Simulation summary

With DFT (r2SCAN), we obtain for K<sub>4</sub>CuAgSbBi (Cm, No. 8) a volume of 34.1 Å³ per atom. Calculations on UCo<sub>2</sub> (Fd-3m, No. 227) with DFT (PBEsol) yield a volume of 13.2 Å³ per atom. In the lab, it shows a volume of 14.16 Å³/atom (diffraction). With DFT (r2SCAN), we obtain for Au<sub>8</sub>InSn<sub>2</sub> (C2/m, No. 12) a volume of 19.2 Å³ per atom. With PET-OMat-S (machine-learned potential), we obtain for Rh<sub>3</sub>Cu<sub>2</sub>Ag<sub>2</sub> (I4mm, No. 107) a volume of 14.5 Å³ per atom. With vdW-DF-cx, we obtain for Hf<sub>2</sub>Mn (I4/mmm, No. 139) a volume of 17.3 Å³ per atom. With hybrid DFT (HSE06), we obtain for PtPd<sub>2</sub>Au (P4/mmm, No. 123) ((001) biaxial strain, ε = +1%) a volume of 15.6 Å³ per atom. Calculations on Si (Pm-3m, No. 221) with DFT (r2SCAN) yield a volume of 16.1 Å³ per atom. When Si (Fd-3m) is measured, the volume is 20.02 Å³/atom (diffraction). Calculations on Nb<sub>12</sub>InAl<sub>3</sub> (Pmmm, No. 47) (ε_[010] = -1.5%, uniaxial) with DFT (r2SCAN) yield a volume of 17.6 Å³ per atom. With DFT (r2SCAN), we obtain for CaSc2O4 (Pnma) (+1.5% uniaxial strain along [010]) a volume of 11.9 Å³ per atom. Experiment gives unstrained CaSc2O4 (Pnma) a volume of 12.20 Å³/atom (diffraction). Calculations on Cs<sub>2</sub>UO<sub>4</sub> (Cmmm, No. 65) (ε_[100] = +3%, uniaxial) with PET-OMat-S (machine-learned potential) yield a volume of 27.9 Å³ per atom. With AM05, we obtain for Au<sub>8</sub>Zn<sub>3</sub> (C2/m, No. 12) a volume of 16.2 Å³ per atom. Calculations on MgCu2SiSSe3 (Cm) with DFT (PBEsol) yield a volume of 20.7 Å³ per atom. With DFT (r2SCAN), we obtain for Cu<sub>2</sub>CdTiSe<sub>4</sub> (Pmm2, No. 25) a volume of 23.5 Å³ per atom. With hybrid DFT (HSE06), we obtain for SrAu<sub>2</sub>GeS<sub>2</sub>Se<sub>2</sub> (P2<sub>1</sub>2<sub>1</sub>2, No. 18) (ordered, space group P21212, 54% unlike pairs) a volume of 26.8 Å³ per atom. With rev-vdW-DF2, we obtain for MoPt<sub>2</sub>Se<sub>5</sub>Te (Cm, No. 8) (ε_[010] = +0.75%, uniaxial) a volume of 23.0 Å³ per atom. With DFT (r2SCAN), we obtain for Ta3Co5 (Cmmm) (at 4 GPa) a volume of 12.7 Å³ per atom. With DFT (r2SCAN), we obtain for Sc2Se3 (Fddd) (-1.5% uniaxial strain along [001]) a volume of 24.1 Å³ per atom. With DFT (PBEsol), we obtain for TiMo<sub>2</sub> (Fd-3m, No. 227) a volume of 16.5 Å³ per atom. Calculations on RuAg<sub>4</sub>Cu<sub>5</sub> (P3m1, No. 156) with DFT (PBEsol) yield a volume of 13.9 Å³ per atom. Calculations on Al2TaNbO8 (P-1) with MACE-MPA-0 (machine-learned potential) yield a volume of 10.4 Å³ per atom. With HSE06+D3, we obtain for Sn<sub>4</sub>SiS<sub>4</sub>Se<sub>6</sub> (P3m1, No. 156) a volume of 24.3 Å³ per atom. With hybrid DFT (HSE06), we obtain for W<sub>3</sub>Co<sub>2</sub>Al<sub>3</sub> (P-62m, No. 189) ((11-20) biaxial strain, ε = +2.4%) a volume of 14.5 Å³ per atom. With r2SCAN+D3(BJ), we obtain for CuAgSbO<sub>3</sub> (Pc, No. 7) (at 10 gigapascals) a volume of 11.9 Å³ per atom. With DFT (PBEsol), we obtain for Sn<sub>2</sub>Ge<sub>3</sub>O<sub>8</sub> (C2/m, No. 12) a volume of 14.6 Å³ per atom.